Simulation summary

When BLiO4Si (space group I-4, tetragonal) (at 10 GPa) is calculated with PET-OMat-S (machine-learned potential), the volume is 8.9 Å3/atom. As measured, BLiO4Si (I-4) at ambient pressure has a volume of 9.29 Å³/atom (diffraction).

When alpha-Ti is calculated with AM05, the volume is 16.7 Å3/atom. Experiment gives it a volume of 17.66 Å³/atom (diffraction).

When CoGa2Ru (space group P4/mmm, tetragonal) is calculated with DFT-PBE, the volume is 13.0 Å3/atom.

When face-centered cubic Pb is calculated with r²SCAN+rVV10, the volume is 30.4 Å3/atom. Experimentally, it has a volume of 30.32 Å³/atom (diffraction).

We ran MACE-MPA-0 (machine-learned potential) on InN2Sc (space group R-3m, rhombohedral) (+2.4% biaxial strain in the (10-10) plane) and found that its volume is 12.6 Å3/atom.

When hexagonal B2Mg is calculated with DFT-PBEsol, the volume is 9.5 Å3/atom. When B2Mg (P6/mmm) is measured, the volume is 9.68 Å³/atom (diffraction).

When CuO2Rh (space group C2/m, monoclinic) is calculated with PET-OMAD-S (machine-learned potential), the volume is 11.5 Å3/atom. When CuO2Rh (R-3m) is measured, the volume is 11.71 Å³/atom (diffraction).

When NaTl-type LiZn (space group Fd-3m, cubic) is calculated with PBE+D4, the volume is 14.1 Å3/atom. In experiments on it, the volume is 15.14 Å³/atom (diffraction).

When BV2 (space group P-3m1, trigonal) is calculated with DFT-r2SCAN, the volume is 11.3 Å3/atom.

We ran GFN1-xTB (tight binding) on tetragonal PtS (remark: doubtful: it relaxed to a cell whose proportions differ from the given one's by over 8%) and found that its volume is 18.6 Å3/atom. As measured, it has a volume of 18.36 Å³/atom (diffraction).

When CGe (space group R-3m, rhombohedral) is calculated with DFT-PBEsol, the volume is 12.3 Å3/atom.

When As2W (space group C2/m, monoclinic) is calculated with PET-OMAD-S (machine-learned potential), the volume is 16.7 Å3/atom.

We ran DFT-PBEsol on Al2AsInN2 (space group I-4m2, tetragonal) and found that its volume is 15.6 Å3/atom.

We ran PET-OMAD-S (machine-learned potential) on L1₂-ordered AgPt3 and found that its volume is 15.3 Å3/atom. When AgPt3 (Pm-3m) is measured, the volume is 14.83 Å³/atom (diffraction).

We ran PET-OMat-S+D3(BJ) (machine-learned potential) on wurtzite AlN (space group P6_3mc, hexagonal) (+1% biaxial strain in the (0001) plane) and found that its volume is 10.6 Å3/atom. In the lab, unstrained AlN (P63mc) shows a volume of 10.43 Å³/atom (diffraction).

When rock-salt BaS (-1.5% biaxial strain in the (111) plane) is calculated with PET-OMat-S+D3(BJ) (machine-learned potential), the volume is 32.1 Å3/atom. In the lab, unstrained BaS (Fm-3m) shows a volume of 32.58 Å³/atom (diffraction).

We ran DFT-r2SCAN on NaCl-type MgSe (at 3 GPa) and found that its volume is 19.6 Å3/atom.

We ran DFT-r2SCAN on Al5RuTi2 (space group P4/mmm, tetragonal) and found that its volume is 15.2 Å3/atom.

When vacancy-ordered double perovskite Rb2SnCl6 (space group Fm-3m) is calculated with PET-OMAD-S (machine-learned potential), the volume is 28.6 Å3/atom. Experimentally, it has a volume of 28.94 Å³/atom (diffraction).

We ran MS2 on GeSi (space group P-6m2, hexagonal) (+2.4% biaxial strain in the (0001) plane) and found that its volume is 22.3 Å3/atom.

We ran PET-OMAD-S (machine-learned potential) on GeHf2 (space group I4/mcm, tetragonal) (-2.4% biaxial strain in the (001) plane) and found that its volume is 18.3 Å3/atom.

When AlB2-type B2Y is calculated with rSCAN, the volume is 12.0 Å3/atom. As measured, it has a volume of 12.12 Å³/atom (diffraction).

When zinc-blende AlAs (space group F-43m, cubic) (+2% biaxial strain in the (111) plane) is calculated with GFN1-xTB (tight binding), the volume is 22.3 Å3/atom. Experiment gives unstrained AlAs (F-43m) a volume of 22.67 Å³/atom (diffraction).

When B2 AlCo is calculated with DFT-PBE, the volume is 11.6 Å3/atom.

We ran SevenNet-0 (machine-learned potential) on δ-Al3Ni2 (space group P-3m1, trigonal) (+1% uniaxial strain along [0001]) and found that its volume is 13.8 Å3/atom.

When BN (space group F-43m) is calculated with non-SCC DFTB (tight binding), the volume is 6.3 Å3/atom. Experimentally, it has a volume of 5.91 Å³/atom (diffraction).

We ran CHGNet 0.3.0 (machine-learned potential) on cubic Li3Sb (+1.6% biaxial strain in the (001) plane) and found that its volume is 17.5 Å3/atom. In experiments on unstrained Li3Sb (Fm-3m), the volume is 17.64 Å³/atom (diffraction).

We ran DFT-r2SCAN on Zr (space group Fm-3m) and found that its volume is 23.3 Å3/atom. Measurements on Zr (Im-3m) find a volume of 23.72 Å³/atom (diffraction).

When B6P (space group R-3m, rhombohedral) (-1.2% biaxial strain in the (0001) plane) is calculated with PET-OMat-S (machine-learned potential), the volume is 8.6 Å3/atom.

We ran optB86b-vdW on AsB2N (space group P-4m2, tetragonal) and found that its volume is 9.6 Å3/atom.

We ran DFT-r2SCAN on LiNZn (space group F-43m, cubic) and found that its volume is 9.6 Å3/atom. As measured, it has a volume of 9.67 Å³/atom (diffraction).

When TiS (space group P-6m2) is calculated with GFN1-xTB (tight binding), the volume is 15.6 Å3/atom. Experiment gives TiS (R-3m) a volume of 14.86 Å³/atom (diffraction).